GaZn2Zr in I4/mmm | PBEsol | frequency of the lowest Γ-point optical mode (negative values denote imaginary frequencies) 54.20 1/cm
Ba in Cmcm | r2SCAN | frequency of the lowest Γ-point optical mode (negative values denote imaginary frequencies) 22.36 1/cm
CS2 in Cmce | HSE06+D3 | calculated smallest direct gap 4.251 eV
B2PtRh in I-4m2 | AM05 | formation energy from the elements -0.02 eV atom⁻¹
PtTa2Ti in Ama2 | r2SCAN | cell volume per atom 16.7 Å³/atom
CuPtRh2 in I4/mmm | MACE-MPA-0 (machine-learned potential) | frequency of the lowest Γ-point optical mode (negative values denote imaginary frequencies) 126.0 1/cm
Au3PSSe3 in Cm | TASK (remark: doubtful: the gap is so narrow that the bands may be inverted) | average electron effective mass 0.32 m_0
RbKSb2F8 in C2 | PBEsol (remark: without LO-TO splitting) | highest-frequency Γ mode without LO–TO splitting 539 1/cm
AuCuLa10 in I4/mmm | PBEsol | cell volume per atom 30.5 Å³/atom
CuAl2-type BFe2, external pressure of 8 GPa | r2SCAN | relative change in volume ΔV/V0 -3.061 %
AlAs2Ga2InN2 in Pm, (001) plane strained biaxially by +3% | PBEsol (remark: without LO-TO splitting) | highest-frequency Γ mode without LO–TO splitting 549 1/cm
MgRhRuZr in F-43m | HSEsol | density of states within about 0.2 eV of the Fermi energy 0.464 states/eV per atom | ⟨vF⟩ 6.774 10⁵ m/s | Hill-averaged shear modulus GH 82.24 GPa | E_VRH 213.6 GPa | single-crystal elastic constant C11 298.5 GPa | single-crystal elastic constant C12 115.7 GPa
InSb-I, +2.4% uniaxial strain parallel to [001] | WC | strain energy Es 2.103 meV per atom | axial stress under uniaxial loading (tensile positive) 0.923 GPa
Ti5Ga in Cmmm | HSE06 | Debye temperature (elastic) 446.3 K
CdMg6O7 in I4/mmm, at the lattice parameters of Mg6ZnO7 | PBEsol | calculated energy band gap 1.64 eV
trirutile O6Ta2Zn, -3% uniaxial strain parallel to [001] | AM05 | calculated energy band gap 2.96 eV; vs experiment: unstrained O6Ta2Zn (Pbcn): band gap 4.36 eV
COTi2 in P-3m1, at the lattice parameters of Ti2CN | r2SCAN | density of states within about 0.4 eV of the Fermi energy 0.476 states/eV per atom
Se2Ti3 in I4/mmm | r2SCAN+D3(BJ) | cell volume per atom 18.3 Å³/atom
NbTe2Br2 in P-1, +1.5% biaxial strain in the (001) plane | r2SCAN+D3(BJ) (remark: without LO-TO splitting) | highest-frequency Γ mode without LO–TO splitting 265 1/cm
Al2GaIn3Sb6 in P31m | PET-MAD-S 1.6 (machine-learned potential) | cell volume per atom 32.1 Å³/atom
Ta3NbSe8 in R-3m | rVV10 | density of states within about 0.4 eV of the Fermi energy 0.535 states/eV per atom
MnPd5 in P-62m | PBEsol+SOC (remark: not the ground state) | density of states within about 0.2 eV of the Fermi energy 1.308 states/eV per atom | maximum spin magnetic moment on a single atom 3.861 μ_B | maximum absolute site-resolved orbital moment m_orb 0.017 μ_B
In3SnZn2 in P4/mmm | r2SCAN+SOC | calculated energy band gap 0.00 eV
Ba2Bi2Ca in P-3m1 | PET-OMAD-S (machine-learned potential) | compression modulus 25 GPa
CsLiMnTe2 in I-4m2 | LC-ωPBE (remark: not the ground state) | calculated energy band gap 6.56 eV
Mo5Ta3 in Amm2 | TM | density of states within about 0.2 eV of the Fermi energy 0.547 states/eV per atom
In2STe2 in Imm2 | M11 | calculated smallest direct gap 5.982 eV
cubic perovskite FeO3Sr | LDA (VWN) | density of states within about 0.2 eV of the Fermi energy 0.230 states/eV per atom | spin polarisation in the vicinity of the Fermi level -31.09 % | maximum spin magnetic moment on a single atom 2.708 μ_B; vs experiment: ordered moment 2.96 μB (for Fe, at 2 K, by neutron diffraction, on a single crystal)
FeNb2PtSn2 in I-42d | PBEsol | Debye temperature (elastic) 333.4 K
BaCdOPo in P63mc | vdW-DF2 | average electron effective mass 0.08 m_0
VPt2Ni2 in C2/m | PET-OMat-S (machine-learned potential) (remark: without LO-TO splitting) | highest-frequency Γ mode without LO–TO splitting 227 1/cm
Co2NiSn4 in R-3m | HSE06 | density of states within about 0.2 eV of the Fermi energy 0.422 states/eV per atom